Computed values

Formula  Space group  System  Theory  Remark  V/N [Å^3/atom]  lab value
alpha-diarsenic tritelluride  -  -2.4% (100) biaxial strain  r2SCAN+D3(BJ)  -  28  unstrained As2Te3 (C2/m): volume 28.25 Å³/atom (diffraction)
VFeCoGa  F-43m  +0.8% uniaxial strain along [001]  r2SCAN meta-GGA  doubtful  12  -
Al₅N₃As₂  R3m, No. 160  -  PET-OMAD-S (machine-learned potential)  -  14  -
Pt₂Al  Pmma, No. 51  -3% (100) biaxial strain  r2SCAN meta-GGA  -  14  -
Sc₅SeP₄  R-3m, No. 166  -  HSE06 hybrid DFT  -  19  -
RhMnNi₂Se₈  C2/m, No. 12  at 1 gigapascals  r2SCAN+rVV10  not the ground state  19  -
Zn₇CuO₈  P4/mmm, No. 123  -1% (110) biaxial strain  r2SCAN meta-GGA  -  10  -
Sr₂MgO₂I₂  C2/m, No. 12  -1% (001) biaxial strain  r2SCAN meta-GGA  -  25  -
Sb2PTe3  Cm  -1% uniaxial strain along [001]  rVV10  -  32  -
Cd₂Sn₂SiO₈  C2/m, No. 12  at 5 gigapascals  MACE-MPA-0 (machine-learned potential)  -  13  -
ordered BaRu₂As₁.₅P₀.₅  Amm2, No. 38  -  r2SCAN meta-GGA  -  21  -
Cd6SSe4Te  P3m1  -  Stillinger-Weber (force field)  -  28  -
CaYZn2Ga2  P-3m1  -  r2SCAN meta-GGA  -  21  -
Zr8Co3Cu  C222  -  DFT (PBEsol)  -  18  -
VMo₃  Fm-3m, No. 225  at 5 gigapascals  r2SCAN meta-GGA  -  15  -
Cr₂Co₂C  R-3m, No. 166  -  vdW-DF2  -  11  -
NbSnPtS₆  P3m1, No. 156  -  rev-vdW-DF2  -  20  -
Pt₇Ni₅  Pmm2, No. 25  -1% (010) biaxial strain  PET-OMat-S (machine-learned potential)  -  14  -
B2 TiRu  Pm-3m  -  DFT (PBEsol)  -  14  volume 14.47 Å³/atom (diffraction)
SnSTe  Pm, No. 6  Pm chemical order, 43% hetero-pairs  rev-vdW-DF2  -  27  -
Ti₅In₂  C2/m, No. 12  -  DFT (PBEsol)  -  18  -
Y7Ni2TeSe  Imm2  +0.5% uniaxial strain along [001]  HSE06 hybrid DFT  -  26  -
RbCr₅S₈  C2/m, No. 12  +0.5% (001) biaxial strain  PET-OMat-S (machine-learned potential)  -  19  unstrained RbCr5S8 (C2/m): volume 18.40 Å³/atom (diffraction)
T′-lanthanum copper oxide  I4/mmm, No. 139  -  DFT (PBEsol)  -  14  La2CuO4 (Cmce): volume 13.58 Å³/atom (diffraction)
TiPt₂Al  P4/mmm, No. 123  -  r2SCAN meta-GGA  -  15  -
C₆H₃F₃  C2/c, No. 15  -  r2SCAN+D3(BJ)  -  10  volume 11.65 Å³/atom (233 K, diffraction)
TiSnPtSe6  P312  at 6 GPa  rev-vdW-DF2  -  21  -
YBa2Ag3O6  P4/mmm  -  r2SCAN meta-GGA  -  17  -
LaAlP₂O₆  R-3m, No. 166  -  DFT (PBEsol)  -  11  -
Ti₄RuNiAl₆  Imm2, No. 44  -  DFT (PBEsol)  -  15  -
ordered Sn₀.₅Ge₀.₅Te  P4/mmm, No. 123  -  DFT (PBEsol)  -  28  -
Cu2CdIn2Se5  Cm  -  SG4  -  25  -